Computed values

r²SCAN+rVV10 predicts that Sn2CdO2Cl2 (C2/m) has a volume per atom of 21 Å^3/atom.

DFT-LDA gives Tl$_{3}$AsSe$_{3}$ (R3m) a volume per atom of 27 Å^3/atom. Experiment gives Tl3AsSe3 (R3m) a volume of 28.50 Å³/atom (diffraction).

r2SCAN meta-GGA predicts that Pd$_{2}$ZrP$_{2}$ (P$\bar{3}$m1) has a volume per atom of 17 Å^3/atom.

vdW-DF3-opt1 gives Ba$_{2}$SSe (R3m) a volume per atom of 33 Å^3/atom.

BEEF-vdW gives Fe$_{3}$SnGe$_{2}$ (P6/mmm) ([11$\bar{2}$0] axis strained uniaxially by -1%) a volume per atom of 16 Å^3/atom.

HSE06 hybrid DFT gives Cs3KAg2As2 (Pm) a volume per atom of 36 Å^3/atom.

rMS-RPBEl predicts that CrVC (P3m1) has a volume per atom of 10 Å^3/atom.

r2SCAN meta-GGA predicts that BaFrF$_{3}$ (R3c) has a volume per atom of 25 Å^3/atom.